GaAlP₂ (P4̄m2, #115)
functional: PET-OMat-S (machine-learned potential)
C44: 61.52 GPa
VRH Poisson's ratio: 0.243
Vickers hardness (empirical model): 7.314 GPa
aggregate compressional wave velocity V_P: 6.724 km/s
polycrystalline transverse sound velocity: 3.919 km/s
Debye temperature from elastic constants: 470.0 K

B11 ZrAg (P4/nmm)
functional: rVV10
average volume per atom: 20.6 Å³/atom
experiment: volume 19.85 Å³/atom (diffraction)

zinc-blende AlN
functional: LDA
average volume per atom: 10.3 Å³/atom
experiment: AlN (P63mc): volume 10.43 Å³/atom (diffraction)

Al₂PSb (P4̄m2, #115), uniaxial [100] strain of +2%
functional: PBE+D3(BJ)
strain-induced change in total energy: 2.910 meV/atom
uniaxial stress (tension positive): 1.906 GPa